Computed values

PBE0@PBE gives ordered Rb$_{0.4}$K$_{0.6}$Cl in C2/m (-1% biaxial strain parallel to (001)) a calculated smallest direct gap of 7.448 eV.

HSE06@PBE gives GeHf$_{3}$O$_{8}$ in C2 a calculated smallest direct gap of 6.104 eV.

hybrid DFT (HSE06) gives AlSb in F-43m (+0.5% uniaxial strain along [111]) a calculated smallest direct gap of 2.300 eV. As measured, unstrained AlSb (F-43m) has a smallest direct gap of 2.22 eV (300 K, optical).

HSEsol gives K$_{2}$BaSi$_{4}$ in Ima2 a calculated smallest direct gap of 1.844 eV.

DFT (PBE) predicts that Ga2AlP3 in P3m1 (+1% biaxial strain in the (11-20) plane) has a calculated smallest direct gap of 1.608 eV.

DFT (r2SCAN) predicts that CdZnSSe in Pmm2 (+2% biaxial strain in (010), no Poisson relaxation) has a calculated smallest direct gap of 1.271 eV. Experiment gives Cd0.5Zn0.5S0.5Se0.5 (wurtzite, P63mc) a band gap of 2.43 eV (film, 300 K, optical transmission).

GW (G0W0@LDA) gives ordered In$_{0.5}$Al$_{0.5}$Sb in P$\bar{4}$m2 (uniaxial strain ε = -0.5% along [100]) a calculated smallest direct gap of 0.958 eV.

GW (G0W0@PBE) predicts that LaCuOSe in P4/nmm (-0.8% biaxial strain in the (001) plane) has a calculated smallest direct gap of 2.523 eV. In the lab, unstrained LaCuOSe (P4/nmm) shows a band gap of 2.82 eV.

DFT (r2SCAN) predicts that palmierite-type Ba$_{3}$Nb$_{2}$O$_{8}$ in R$\bar{3}$m (+4.5% axial strain along [1$\bar{1}$00] at fixed cross-section) has a calculated smallest direct gap of 5.218 eV.

DFT (r2SCAN) predicts that geikielite (magnesium titanate) in R$\bar{3}$ (at 2.5 GPa) has a calculated smallest direct gap of 4.069 eV. When MgTiO3 (R-3) at ambient pressure is measured, the band gap is 3.7 eV (298 K).

AM05 gives LiBSe$_{2}$ in P3m1 (-1.5% biaxial strain parallel to (0001)) (remark: doubtful: the gap is so narrow that the bands may be crossed or inverted) a calculated smallest direct gap of 0.236 eV.

HSE06@PBE predicts that a 2D sheet of tungsten diselenide (WSe$_{2}$) has a calculated smallest direct gap of 2.056 eV.

HSE06@PBE gives Li2ClBr in R-3m (+2.25% shear strain between [1-100] and [0001]) a calculated smallest direct gap of 6.099 eV.

DFT (PBE) predicts that cadmium metastannate (CdSnO$_{3}$) in R$\bar{3}$ (lattice fixed to that of MnSnO$_{3}$) has a calculated smallest direct gap of 1.266 eV. Experiment gives unstrained CdSnO3 (ilmenite, R-3) a band gap of 3.07 eV.

DFT (PBE) gives LiCdAsO$_{4}$ in I$\bar{4}$ (lattice fixed to that of LiMnAsO$_{4}$) a calculated smallest direct gap of 3.106 eV.

PBE0 gives Ti2N2O in Cmc21 (-3% biaxial strain in the (100) plane, other dimensions held) a calculated smallest direct gap of 4.197 eV.

PBE0@PBE gives AlB$_{3}$N$_{4}$ in Pm a calculated smallest direct gap of 5.710 eV.

B3LYP predicts that Mg$_{2}$Zn$_{2}$SeTe$_{3}$ in Pm has a calculated smallest direct gap of 2.130 eV.

HSE06@PBE gives HgCd$_{3}$S$_{2}$Se$_{2}$ in Pmm2 (lattice fixed to that of HgZn$_{3}$S$_{2}$Se$_{2}$) a calculated smallest direct gap of 1.494 eV.

HSE06@PBE predicts that ordered Ga$_{0.5}$Al$_{0.5}$N in P3m1 has a calculated smallest direct gap of 3.832 eV.

PBE0@PBE predicts that SnSiO4 in P321 has a calculated smallest direct gap of 4.798 eV.

GW (G0W0@PBE) gives Rb$_{2}$SbNbO$_{6}$ in Fm$\bar{3}$m a calculated smallest direct gap of 3.531 eV.

DFT (PBE) predicts that lithium bismuthate (LiBiO$_{3}$) in R$\bar{3}$c (lattice fixed to that of LiNbO$_{3}$) has a calculated smallest direct gap of 1.190 eV. In experiments on unstrained LiBiO3 (Pccn), the band gap is 1.63 eV.

DFT (PBEsol) predicts that monoclinic hafnium oxide (-1% biaxial strain parallel to (100)) has a calculated smallest direct gap of 4.015 eV. In the lab, unstrained HfO2 (monoclinic, P21/c) shows a smallest direct gap of 5.61 eV (powder, 300 K, diffuse reflectance).